First-principles data

Compound  Symmetry  Case  Functional  Remark  Result  measured
monoclinic Ga5Al3P5As3  Pm  -  r2SCAN meta-GGA  -  atomic volume 21.6 Å3/atom  -
hexagonal BaFe2Si  P6_3/mmc  -  GGA-PBEsol  -  formation energy per atom -0.14 eV/atom  -
monoclinic Sn3C4  C2/m  -  r2SCAN meta-GGA  -  density of states within about 0.4 eV of the Fermi energy 0.065 states/eV per atom  -
orthorhombic W3MoS8  Imm2  biaxial ε_∥ = -2%, (010) plane  rev-vdW-DF2  -  atomic volume 17.4 Å3/atom  -
orthorhombic KNbS3  Amm2  -  HSE06 hybrid DFT  -  calculated minimum direct energy gap 1.637 eV  -
Si2Ge3  R3m  -  HSE06 hybrid DFT  -  unit-cell edge length a 3.941 angstrom; c 48.21 angstrom; density 4.211 g/cm^3; average nearest-neighbour interatomic distance 2.397 angstrom; shortest Ge nearest-neighbour distance 2.402 angstrom; maximum first-shell Ge–neighbour separation r_max 2.459 angstrom  -
tetragonal SrPbTe2  P4/mmm  in the CaPbTe2 lattice  GW (G0W0@PBEsol)  -  calculated minimum direct energy gap 1.443 eV  -
trigonal HgMn3Se3Te  P3m1  spins antiparallel between neighbouring (11-20) planes  GGA-PBEsol  -  atomic volume 25.7 Å3/atom  -
tetragonal LaCoZn6  P4/mmm  -  PET-OMat-S (machine-learned potential)  not the ground state  formation energy per atom -0.13 eV/atom  -
MgCd4STe4  I-4m2  -  r2SCAN meta-GGA  without LO-TO splitting  maximum zone-center phonon frequency (no LO-TO splitting) 279 cm-1  -
monoclinic RuCo2Pt5Ni2  P2/m  -  GGA-PBEsol  without LO-TO splitting  maximum zone-center phonon frequency (no LO-TO splitting) 249 cm-1  -
monoclinic Ag2ZnSiSe2Te2  C2  -2% [100] uniaxial strain  HSE06 hybrid DFT  -  calculated band-gap energy 1.22 eV  -
triclinic C10H5FN2  P-1  at 1.5 GPa  DD-RSH-CAM  -  calculated minimum direct energy gap 4.202 eV  -
lithium niobate-type TiFeO3  -  -  GGA-PBEsol  -  density of states within about 0.2 eV of the Fermi energy 0.505 states/eV per atom; spin polarization P close to the Fermi level -99.98 %; highest spin moment of any atom 3.595 Bohr magnetons  TiFeO3 (ilmenite, R-3): ordered moment 4 μB (for Fe)
trigonal RbZnCoH6  P312  -  DFT-LDA  -  formation energy per atom -0.26 eV/atom  -
trigonal ZrMoGaC  P3m1  -  MACE-MPA-0 (machine-learned potential)  -  bulk elastic modulus 126 GPa  -
triclinic CdBiAsO5  P-1  biaxial ε_∥ = +1.5%, (001) plane  GGA-PBEsol  -  atomic volume 14.8 Å3/atom  -
orthorhombic Ag5Pd5Sn2  Pmm2  Pmm2 configuration, 58% heteroatomic pairs  GGA-PBEsol  -  atomic volume 16.3 Å3/atom  -
rhombohedral Co4Ga3Ge  R-3m  -  GGA-PBEsol  without LO-TO splitting  maximum zone-center phonon frequency (no LO-TO splitting) 242 cm-1  -
orthorhombic Ag2Cu2Al  Imm2  -3% [100] uniaxial strain  SG4  -  density of states within about 0.2 eV of the Fermi energy 0.271 states/eV per atom  -
cubic ReSTe  F-43m  -3% [110] uniaxial strain  r2SCAN meta-GGA  -  strain energy E_s 8.349 meV atom⁻¹; longitudinal stress in uniaxial tension (+) or compression (−) -4.135 GPa  -
CsCl-type CoGa  -  at 5 GPa  HISS  -  atomic volume 11.0 Å3/atom  CoGa (Pm-3m) at ambient pressure: volume 11.98 Å³/atom (diffraction)
trigonal Cd2Be2SSe3  P3m1  -  HSE06 hybrid DFT  -  calculated minimum direct energy gap 2.173 eV  -
Hf2Zr2C3O  R-3m  at 15 GPa  rev-vdW-DF2  -  calculated band-gap energy 0.00 eV  -